1. NbMo₂SiC₄ (space group P3m1), P3m1 site ordering, fraction of unlike pairs = 20%: r2SCAN computed bandgap energy 0.00 eV
2. BaSrHgGe (space group F-43m), using the BaSrHgSn cell parameters: PBEsol bulk modulus B_0 24 GPa
3. W2B3 (space group Imm2), -0.5% biaxial strain in the (100) plane: r2SCAN average DOS within approximately ±0.2 eV of the Fermi level 0.247 states/eV per atom, strain energy 1.117 meV/atom, direction-averaged in-plane stress σ_ip (positive for tension) -3.591 GPa
4. Ga₃Se₂S (space group P3m1), biaxially strained by +1.5% in the (0001) plane, cell otherwise fixed: PBEsol+D3(BJ) hole conductivity effective mass (directional harmonic mean) 0.187 mₑ, strain energy 3.754 meV/atom, direction-averaged in-plane stress σ_ip (positive for tension) 1.942 GPa
5. BaFePtP₂ (space group F222), -4.5% [110] uniaxial strain: PBEsol cell volume per atom 18.4 Å³/atom
6. NiAgCu₆ (space group Pmm2), ε_biax = -1% in the (010) plane: PBEsol cell volume per atom 11.8 Å³/atom
7. rock-salt PbTe, strained +2.4% in shear between [110] and [001]: PET-OMat-S (machine-learned potential) strain energy 0.617 meV/atom, stress in shear 0.230 GPa
8. TiRh₄Zn₂Ge (space group P4/mmm): r2SCAN cell volume per atom 13.6 Å³/atom
9. XeC2O4F2 (space group C2/m), at 1 GPa: r2SCAN+D3(BJ) (remark: doubtful) hole conductivity effective mass (directional harmonic mean) 5.216 mₑ
10. Nb₂Co₂GaBi (space group I-42d): SCAN computed bandgap energy 1.14 eV
11. In₂SnS (space group I-42d), ε_biax = +4.5% in the (001) plane: r2SCAN computed bandgap energy 0.00 eV
12. BaLaPd₂P₂ (space group P-3m1), ε_biax = -2.4% in the (0001) plane: SevenNet-l3i5 (machine-learned potential) cell volume per atom 22.6 Å³/atom
13. Fe₂PtB₂ (space group P4/mbm): PBEsol (remark: without LO-TO splitting) highest Γ-point phonon frequency 694 cm^-1
14. KNp₂S₆ (space group Immm): HSE06 computed bandgap energy 0.00 eV
15. LaGa2 (space group Fd-3m): mBEEF cell volume per atom 20.6 Å³/atom [observed: LaGa2 (P6/mmm): volume = 23.72 Å³/atom (293 K, diffraction)]
16. Sb₂S₂Se (space group R-3m): r2SCAN+D3(BJ) crystallographic density D_x 5.111 g/cm³, average distance from each atom to its closest neighbor 2.728 Å, a-axis length 3.931 Å, lattice parameter c 28.16 Å, average nearest-neighbor distance at the 3-coordinate Sb site 2.667 Å